[r2SCAN meta-GGA] Tl5Hg2Te5 (C2/m, No. 12): volume = 35.1 Å^3/atom
[HSEsol] Ag5SbS4 (Cc, No. 9): volume = 20.5 Å^3/atom; vs observed: Ag5SbS4 (Cmc21): volume = 20.87 Å³/atom (diffraction)
[r2SCAN+rVV10] Be2Si2As3P (C2, No. 5): volume = 18.2 Å^3/atom
[r2SCAN meta-GGA] TiV3 (Cmmm, No. 65): volume = 14.5 Å^3/atom